Calculations on NaRuO3 (C2/m) with vdW-DF2 (remark: doubtful: it includes the strain energy of another functional's geometry) yield an E_f of -1.44 eV per atom.

Calculations on tetragonal Al1 Ca2 Sr1 (P4/mmm, #123) with PBEsol yield a θD from elastic constants of 243.0 K.

Calculations on Mg3SnSSe3 (Cm) with HSE06 yield an E_f of -1.12 eV per atom.

Calculations on the (100) surface of TiNb4 (C2/m) (6.7 Å film) with r2SCAN+rVV10 yield an electronic density of states near the Fermi level (within about 0.2 eV) of 1.172 states/eV per atom.

Calculations on ReCoSi (P-62m) with r2SCAN yield a mean atomic volume of 12.0 Å^3/atom.

With r2SCAN+rVV10, we obtain for the Vac_O^{0} defect (2-fold site) in trigonal Ba1 K2 Mn1 O8 V2 (P-3m1, #164) (calculated in a cell of 28 atoms) a total spin moment per cell of 10 Bohr magnetons and a maximum spin magnetic moment on a single atom of 4.282 Bohr magnetons.

Calculations on Pd substituting for Si in Mg2SiO4 (Cmc21) (16.7% Pd) with LDA yield a calculated energy gap between occupied and unoccupied states of 1.600 eV.

Calculations on orthorhombic Al3 Cu1 La1 (Fmm2, #42) with r2SCAN yield an electronic density of states near the Fermi level (within about 0.4 eV) of 0.278 states/eV per atom, an isotropic shear modulus μ (Hill approximation) of 58.42 GPa, a VRH-averaged elastic modulus E of 142.9 GPa, a ν_VRH of 0.223, an aggregate compressional wave velocity VP of 5.840 km s⁻¹ and a S-wave velocity of the polycrystalline material of 3.488 km s⁻¹.

With r2SCAN, we obtain for the Sn_Ga defect (site 2 of 3) in orthorhombic Al3 Cu1 Ga4 La2 (C222, #21) (on 1 of 12 sublattice sites) an a of 6.171 Å, a lattice parameter b of 6.226 Å, a c of 10.54 Å, an average bond length at the dopant site (4 nearest neighbors) of 2.721 Å and a relative change in volume per atom of 1.766 %.

With r2SCAN, we obtain for the (001) facet of monoclinic In2 Mg1 (C2/c, #15) (film thickness 20.6 Å) a ⟨dNN⟩ of 3.165 Å, a z_max − z_min of the slab's atomic positions of 18.51 Å and a shortest interatomic distance of 3.119 Å.

Calculations on the (101) surface of Y3Ag2In (P4/mmm) (13.7 Å film) with PBEsol yield an electronic density of states near the Fermi level (within about 0.2 eV) of 0.966 states/eV per atom.

Calculations on the N_As^{0} defect (site 1 of 2) in trigonal As1 Ga2 In1 N2 (P3m1, #156) (48-site supercell, all Δμ = 0 relative to the elemental phases) with LDA (remark: doubtful: it includes the strain energy of another functional's geometry) yield an energy of formation of -0.82 eV.

Calculations on SrLaCuS3 (Cmcm) with PBEsol yield a median energy of optical transitions of 5.256 eV and a hole effective mass mh* harmonically averaged over directions of 0.739 mₑ.

With PBEsol, we obtain for monoclinic Al1 Mo2 W3 (Cm, #8) an aggregate compressional wave velocity VP of 5.519 km s⁻¹, a S-wave velocity of the polycrystalline material of 2.966 km s⁻¹ and a θD from elastic constants of 396.5 K.

Calculations on a 2D slab of hexagonal Se2 Zr1 (P63mc, #186) (layer count 1) with rev-vdW-DF2 yield a calculated E_gap of 0.43 eV. In the lab, Se2 Zr1 (P-3m1) shows a band gap of 1.1 eV (film, doped, 1 layer, 300 K, ARPES).

With r2SCAN, we obtain for triclinic C6 Ge1 Si5 Sn2 (P1, #1) an electronic density of states near the Fermi level (within about 0.4 eV) of 0.091 states/eV per atom.